With hybrid DFT (HSE06), we obtain for a Mg_Ga center (next to 4 As) in AlGaAsSb [R3m, rhombohedral] (1 of 8 replaced) (remark: doubtful: it includes the strain energy of another functional's geometry) a substitutional energy of 0.1 eV.
With r²SCAN+D3(BJ)-ATM, we obtain for a neutral Sc_Y center (site 3 of 4) in ScY₄Se₇ [Cm, monoclinic] (calculated in a cell of 36 atoms) a mean density of states in a window of roughly ±0.4 eV centred on EF of 0.247 states/eV per atom.
Calculations on a SnCs₂Br₄I₂(100) slab [I4/mmm, tetragonal] (7.9-Å-thick slab) with AM05 yield a calculated bandgap energy of 1.4 eV. As measured, SnCs2Br4I2 (alloy, Fm-3m) has an optical gap of 1.63 eV (film, UV-vis-NIR absorption edge).
With DFT-PBEsol, we obtain for the (110) surface of Co4Pt5Zn [P4/mmm] (5.7 Å film) a surface formation energy of 2.4 J m-2.
With DFT (r2SCAN), we obtain for ZnRhRuTi [F4̄3m, cubic] a heat of formation of -0.6 eV/atom.
With SevenNet-l3i5 (machine-learned potential), we obtain for a TiZrB₄(112̄0) slab [P6/mmm, hexagonal] (9.3-Å-thick slab) a surface formation energy of 2.7 J m-2.
With DFT-PBEsol, we obtain for the (100) surface of Cs3PtO4 [I4/mmm] (16.8 Å film) a mean density of states in a window of roughly ±0.2 eV centred on EF of 1.431 states/eV per atom.
Calculations on the (11-20) surface of LaSeF [P63/mmc] (6.3 Å film) with DFT-PBEsol yield a calculated direct band gap of 1.804 eV. Experiment gives bulk LaSeF (P63/mmc) a band gap of 2.81 eV (powder, diffuse reflectance).